Task: estimate the DFT (r2SCAN) result for neutral V$_{Te}$ (next to 3 Hg and 1 Mg) in trigonal Hg$_{3}$Cd$_{2}$MgTe$_{6}$ [P3m1, No. 156] (36-atom host supercell).
Answer: mean outward relaxation of the nearest neighbours around the defect -0.076 Å and maximum host-atom displacement Δr$_{max}$ 1.807 Å

Q: What does PBEsol+D3(BJ) give for neutral Sb$_{Ga}$ in gallium antimonide (32-atom host supercell) (remark: doubtful)?
A: The total spin moment m$_{s}$ of the cell is 0.500 μB and the largest local spin magnetic moment μ$_{spin}$ is 0.081 μB.

Q: What does MACE-MPA-0 (machine-learned potential) give for ferroelectric lithium niobate?
A: The volume is 11.2 Å3/atom.
Experimentally, it has a volume of 10.62 Å³/atom (300 K, diffraction).

Q: What does DFT-PBE give for the (010) surface of Pb4SnS3Te2 [I4mm] (6.2 Å film)?
A: The ionization potential (IP) is 3.88 eV.

Q: What does DFT-PBEsol give for neutral C$_{N}$ (next to 3 Nb and 3 Ta) in trigonal NbTaCN [P3m1, No. 156] (32-atom supercell, referenced to the pure elements)?
A: The defect formation energy is 1.18 eV.

Task: estimate the PBE0@PBE result for a cubic tin disulfide(001) slab [Fd$\bar{3}$m, No. 227] (5.3 Å thick film).
Answer: CBM depth below vacuum 4.21 eV
Measurements on SnS2 (2H polytype, hexagonal layered, P-3m1) find an electron affinity of 4.16 eV (single crystal, (001) face, 300 K, IPES and XPS secondary electron cut-off).

Task: estimate the PET-OMat-S (machine-learned potential) result for tetragonal Pd$_{2}$LaGe$_{2}$ [I4/mmm, No. 139].
Answer: volume 19.9 Å3/atom

Task: estimate the DFT-PBEsol result for a neutral Ga-on-In antisite in InGa2AlO6 [R3] (40-atom cell, from the pure elements).
Answer: defect formation energy -0.78 eV